{"formula": "benitoite-type BaO9Si4", "case": "Se on the O site (3-fold site), substituted fraction x = 1/18", "xc": "SevenNet-l3i5 (machine-learned potential)", "substitution energy E_sub [eV]": 4.75}
{"formula": "Hf3TiN4", "sg": "C2/m", "case": "neutral Hf vacancy (site 3 of 4), 48-atom cell, from the pure elements", "xc": "HSE", "remark": "doubtful: it includes the strain energy of another functional's geometry", "E_f [eV]": 2.11}
{"formula": "Al3Ga2InP6", "sg": "P3m1, trigonal", "case": "neutral missing In atom, supercell of 48 atoms", "xc": "r²SCAN+rVV10", "maximum local spin moment [Bohr magnetons]": 0.420}
{"formula": "Cu2Ni3Ru2(11-20)", "sg": "R3m, rhombohedral", "case": "t_film = 5.2 Å", "xc": "GGA-PBEsol", "work function φ [eV]": 4.56}
{"formula": "Al2BaO4", "sg": "P6322, hexagonal", "case": "P on the O site (5-fold site), substituted fraction x = 1/24", "xc": "EV93", "computed largest energy gap near the Fermi level [eV]": 3.555, "experimental value": "Al2BaO4 (P63): optical gap = 6.5 eV (roughly, at 10 K, by ultraviolet excitation spectroscopy, on a powder)"}
{"formula": "F3K3MoO3", "sg": "R3, rhombohedral", "xc": "TM", "remark": "doubtful: it includes the strain energy of another functional's geometry", "formation energy per atom [eV per atom]": -2.52}
{"formula": "Ra2LuMoO6", "sg": "Fm-3m", "xc": "PET-MAD-S 1.6 (machine-learned potential)", "isotropic shear modulus μ (Hill approximation) [GPa]": 68.83, "Young's modulus E in the Hill approximation [GPa]": 173.4, "elastic stiffness c11 [GPa]": 226.3, "elastic stiffness c12 [GPa]": 67.15, "elastic stiffness c44 [GPa]": 62.47, "Poisson's ratio νH in the Hill approximation": 0.260}
{"formula": "CsRbTe3(110)", "sg": "Cmc21, orthorhombic", "case": "t_film = 20.5 Å", "xc": "AM05", "remark": "doubtful: it includes the strain energy of another functional's geometry", "surface energy σ [J/m²]": 0.14}